Simulation summary

beryllium telluride (BeTe) (No. 216) / a search for surface states (r2SCAN) / calculated extent of unoccupied surface states into the band gap: 0.37 eV / calculated energy by which filled surface states extend into the bandgap: 0.00 eV / calculated portion of the bandgap spanned by surface states: 0.37 eV
B₂Fe₅ (No. 15), (510) face, slab: large / RPBE / H adsorption energy (RPBE): -0.66 eV / CH₃ adsorption energy using the revised PBE functional of Hammer, Hansen and Nørskov: 0.35 eV / RPBE adsorption energy of H relative to that of CH₃: -1.00 eV
ilmenite-type magnesium metastannate (No. 148) / r²SCAN (remark: without LO-TO splitting) / highest phonon wavenumber at q = 0 (without LO–TO splitting): 640 1/cm
AuHo₂Zn₁₆ (No. 160), (0001) face / RPBE (remark: relaxed again to a volume 8% larger than its try's) / C adsorption energy (RPBE): 2.27 eV
B2 MgRh, (310) face / r²SCAN / surface energy: 1.8 J/m2
CFe₂SiSm (No. 63) / r²SCAN / V/N: 14 A^3/atom
ClNdSe (No. 14) / HSE06 (remark: 4f levels left out) / calculated band gap E_g: 3.1 eV
Au₂P₂Pb (No. 63), (110) face / RPBE / H adsorption energy (RPBE): -0.23 eV / N adsorption energy (RPBE): 0.81 eV / difference in energy of adsorption (H minus N) at the GGA-RPBE level: -1.043 eV
Ta2Te (P21/m) / r²SCAN / magnetization M: 0.0 μB/atom
BaGaN (No. 129) / HSE06 / formation enthalpy: -0.4 eV/atom
As16S17 (P2) / HSE06 / magnetization M: 0.0 μB/atom
O₃SnTl₂ (No. 62) / r²SCAN / V/N: 22 A^3/atom
Cu5O2(PO4)2 (P-1) / r2SCAN+U+rVV10 / formation enthalpy: -1.5 eV/atom
Ba₃Bi₂S₄Te₂ (No. 166) / HSE06 / calculated smallest direct gap: 1.18 eV
HfIr₂Mg (No. 225) / r²SCAN / formation enthalpy: -0.9 eV/atom
gallium arsenide (GaAs) / r²SCAN / V/N: 23 A^3/atom [experimental value: volume = 22.59 Å³/atom (diffraction)]
La5Nb2O12 (C2/m) / HSE06 / calculated smallest direct gap: 1.87 eV
GeSi₂V₅ (No. 69), (001) face / r²SCAN / workfunction: 4.5 eV
Ag₂S₃Te (No. 9), (111) face / r2SCAN+rVV10 / surface energy: 0.5 J/m2
RbAlO2 (I-42d) / r²SCAN / B_0: 76 GPa
InSb₂Te (No. 123), (210) face / r2SCAN+rVV10 / workfunction: 4.4 eV
MoNb₃ (No. 123), (110) face / r²SCAN / surface energy: 2.4 J/m2
HgP₂ (No. 96) / r²SCAN / elastic shear modulus: 33 GPa / tensile modulus: 85 GPa
barium metavanadate (BaV₂O₆) (No. 21) / HSE06 / calculated band gap E_g: 4.5 eV